At the r2SCAN meta-GGA level, rhodochrosite (MnCO3) shows a largest spin moment on one atom of 4.259 μB. In experiments on it, the ordered moment is 5 μB (calcite, for Mn).
At the DFT (PBE) level, K2ReCl3Br3 in R3m shows a largest spin moment on one atom of 2.346 μB.
According to HSEsol, monoclinic LiNiP2O7 in C2, #5 has a largest spin moment on one atom of 0.931 μB.
At the DFT (PBE) level, rhombohedral AlBiFe2O6 in R3, #146 (at 3 GPa) shows a largest spin moment on one atom of 3.514 μB.
At the PBEsol0 level, orthorhombic Mg3FeSi2O8 in Pmc21, #26 (+2% biaxial strain in the (001) plane) shows a largest spin moment on one atom of 3.694 μB.
At the PBE+U level, monoclinic Eu3Ga2As4 in C2/c, #15 shows a largest spin moment on one atom of 6.740 μB.
At the HSEsol level, K2NiF4-type K2MnF4 shows a largest spin moment on one atom of 4.204 μB. When K2MnF4 (I4/mmm) is measured, the ordered moment is 4.54 μB (K2NiF4 type, single crystal, for Mn, 4.2 K, neutron scattering).
According to PBE+U, tetragonal Eu2Ag2Pb in P42/mnm, #136 has a largest spin moment on one atom of 6.760 μB.
According to r2SCAN meta-GGA, monoclinic MgMnOS in Cm, #8 (+3.6% uniaxial strain along [100]) has a largest spin moment on one atom of 4.309 μB.
According to PW91, CdMnSe2 in C2/m (+1% biaxial strain in the (010) plane) has a largest spin moment on one atom of 4.200 μB.
According to DFT (PBEsol), rhombohedral Mn2OSe in R-3m, #166 has a largest spin moment on one atom of 3.972 μB.
According to r2SCAN+rVV10, tetragonal Sr2NiMoO6 in I4/m, #87 (+1% uniaxial strain along [100]) has a largest spin moment on one atom of 1.673 μB. As measured, unstrained Sr2NiMoO6 (I4/m) has an ordered moment of 1.92 μB (for Ni, 2 K, neutron powder diffraction).
At the r2SCAN meta-GGA level, monoclinic MnCr2VO8 in C2/m, #12 shows a largest spin moment on one atom of 2.800 μB.
According to PBE+U, monoclinic InCoF4 in P21/c, #14 has a largest spin moment on one atom of 2.780 μB.
At the r2SCAN meta-GGA level, orthorhombic HCrO2 in Pnma, #62 shows a largest spin moment on one atom of 2.431 μB.
At the r2SCAN meta-GGA level, orthorhombic In2Mn2Ga2O9 in Pbam, #55 shows a largest spin moment on one atom of 2.900 μB.
According to PBEsol+U, rhombohedral BiFeO3 has a largest spin moment on one atom of 4.268 μB. In the lab, it shows an ordered moment of 3.9 μB (for Fe, give or take 0.2, including the spin that spreads onto neighbouring oxygen, at 5 K, by inelastic neutron scattering, on a single crystal).
At the PBEsol+U level, tetragonal KNiF3 in I4/mcm, #140 (remark: not the ground state) shows a largest spin moment on one atom of 1.889 μB. When KNiF3 (perovskite, Pm-3m) is measured, the ordered moment is 1.9 μB (for Ni, neutron diffraction).
At the SCAN level, trigonal Gd2O2Se in P-3m1, #164 (+0.75% uniaxial strain along [0001]) shows a largest spin moment on one atom of 6.838 μB.
According to HSEsol, KTiS2 in R-3m has a largest spin moment on one atom of 0.900 μB.
According to rVV10, rhombohedral VCl3 in R-3, #148 (+1.5% biaxial strain in the (0001) plane, other dimensions held) (remark: not the ground state) has a largest spin moment on one atom of 1.667 μB, an energy relative to the unstrained cell of 2.055 meV/atom and a mean in-plane stress, positive in tension of 0.930 GPa.
According to PBE+U, tetragonal PtFe6Ge2O9 in I-42m, #121 has a largest spin moment on one atom of 3.740 μB.
According to r2SCAN meta-GGA, orthorhombic Co2ZrWO8 in Amm2, #38 (remark: not the ground state) has a largest spin moment on one atom of 2.789 μB.
At the HSE06 hybrid DFT level, O3-type NaCrS2 shows a largest spin moment on one atom of 2.836 μB. When it is measured, the ordered moment is 3 μB (O3-type layered, rhombohedral, for Cr, quoted experimental value).